Computed values

SCAN+rVV10 predicts that Fe6Cu3PdIr2 [P4/mmm] has a density of states within about 0.4 eV of the Fermi level of 0.772 states/eV per atom, a spin polarisation near the Fermi level of -25.47 % and a largest spin moment on one atom of 2.985 μB.

MACE-MPA-0 (machine-learned potential) predicts that Pt2NiAgCo8 [P2/m] has a lowest optical phonon at the zone centre (negative if imaginary) of 74.05 cm⁻¹.

PBEsol predicts that Sr2Pd4Si3 [I-4m2] has a volume of 19.5 Å³/atom.

Experiment gives C10H8 (P21/c) a formation enthalpy of 78.53 kJ/mol (298.15 K, combustion calorimetry). HSE06+D3(BJ) gives C10H8 [P2_1/c] (remark: doubtful: it includes the strain energy of another functional's geometry) an energy of formation of -0.02 eV/atom.

EAM (force field) gives MoPt5Cu4 [P4/mmm] (+2% equibiaxial strain in (001)) a volume of 13.5 Å³/atom.

WC predicts that a free-standing 2D crystal of WS2 (both in-plane lattice constants changed by -0.5%) has a lowest optical phonon at the zone centre (negative if imaginary) of 294.0 cm⁻¹.

PBEsol predicts that Bi6GeTe3Se2 [C2/m] has a lowest optical phonon at the zone centre (negative if imaginary) of 27.90 cm⁻¹.

r2SCAN gives CdSnAs2 [Pmn21] a volume of 28.7 Å³/atom.

LAK gives Sc3Sb2Te [C2/m] (C2/m-ordered) a density of states within about 0.4 eV of the Fermi level of 0.429 states/eV per atom.

vdW-DF2 predicts that NaLiRu2Se6 [C2] has a density of states within about 0.2 eV of the Fermi level of 0.297 states/eV per atom.

optPBE-vdW gives MnNi7 [Cmmm] a net moment of 0.89 μB/atom.

MACE-MPA-0 (machine-learned potential) predicts that HfCoCu4 [F-43m] has a volume of 13.1 Å³/atom.

PBEsol gives InGa4Al2Sb7 [R3m] (under biaxial strain of -4.5% in the (0001) plane, other dimensions fixed) (remark: doubtful: the gap is so narrow that the bands may be crossed or inverted) a computed band gap of 0.13 eV.

r2SCAN+rVV10 predicts that CTe2 [Pa-3] has a density of states within about 0.4 eV of the Fermi level of 0.473 states/eV per atom and an energy relative to the Ibam structure of 407.8 meV/atom.

HSE06 gives SrMoO3 [Imma] (-1.6% equibiaxial strain in (001)) a density of states within about 0.4 eV of the Fermi level of 0.300 states/eV per atom, an energy relative to the unstrained cell of 6.585 meV/atom and a mean in-plane stress, positive in tension of -5.347 GPa.

PBEsol gives Ti6CoPd [I4/mmm] (remark: without LO-TO splitting) a top optical phonon of 283 cm-1.

r2SCAN+rVV10 gives Ba2TiSnS6 [P4mm] (-1.6% equibiaxial strain in (001)) a density of states within about 0.2 eV of the Fermi level of 0.193 states/eV per atom.

TPSS predicts that Mo3S4Te2 [P-3m1] has a density of states within about 0.2 eV of the Fermi level of 0.325 states/eV per atom.

r2SCAN gives VCr2MgB4 [Pmmm] a bulk modulus of 198 GPa.

PET-OMat-S (machine-learned potential) predicts that VGeO4 [Pmmn] has a volume of 10.0 Å³/atom.

PBEsol gives Mo5Ru [P4/mmm] a density of states within about 0.2 eV of the Fermi level of 1.001 states/eV per atom.

GW (G0W0 from HSE06) gives rhombohedral Sb2Te3 (under +3.6% shear between [11-20] and [1-100]) a computed smallest direct gap of 0.244 eV.

r2SCAN+D3(BJ) predicts that C2H4O2SSe [Pc] (pressurized to 4.5 GPa) has a hole mass (harmonic mean over directions) of 1.202 m_e.

PBEsol predicts that Pt2Ni3B2 [C2/m] (at 4.5 GPa) has a reflectance at 589 nm of 60.13 %, a refractive index at 589 nm of 2.549, an extinction coefficient at 589 nm of 3.603, a refractive index at 193 nm of 1.959 and an extinction coefficient at 193 nm of 1.684.

PET-OMat-S (machine-learned potential) gives PdNi3 [I4/mmm] an elastic constant C44 of 104.2 GPa, a Poisson's ratio (Hill average) of 0.319, a longitudinal speed of sound in a polycrystal of 5.452 km/s, a transverse speed of sound in a polycrystal of 2.810 km/s and an elastic Debye temperature of 409.2 K.

r2SCAN predicts that Sc2VAsO8 [Amm2] (with the lattice vectors of Sc2NbVO8) has a mean distance to the nearest neighbour of 1.766 Å and a mean distance from the As site to its 4 nearest neighbours of 1.709 Å.

Experimentally, C7H6Cl4N2O2 (Cc) has a volume of 13.28 Å³/atom (295 K, diffraction). r2SCAN+D3(BJ) gives C7H6Cl4N2O2 [Cc] a volume of 13.0 Å³/atom.

r2SCAN predicts that MgWN2 [P63/mmc] has a computed band gap of 1.18 eV.

r2SCAN gives Y2CoMnCSi2 [Cm] a lattice constant a of 10.58 Å, a lattice constant b of 3.927 Å, a lattice constant c of 6.751 Å, a density of 5.530 g/cm³, a mean distance to the nearest neighbour of 2.147 Å and a β of the conventional cell of 129.6 °.

PET-OMat-S (machine-learned potential) gives MoFe8 [I4/mmm] a bulk modulus of 71 GPa.

PBEsol predicts that Ir2Rh4Al3Ga3 [Pmmm] ([100] axis strained uniaxially by +2.4%) (remark: doubtful: the average over energy may be far from the value at the Fermi level itself, and can even change the other way) has a density of states within about 0.4 eV of the Fermi level of 0.336 states/eV per atom.

As measured, unstrained Li3N (P6/mmm) has a static permittivity of 6 (along c, infrared reflectivity). r2SCAN+D4 predicts that alpha-Li3N (-1% equibiaxial strain in (0001)) has a static permittivity of 9.6.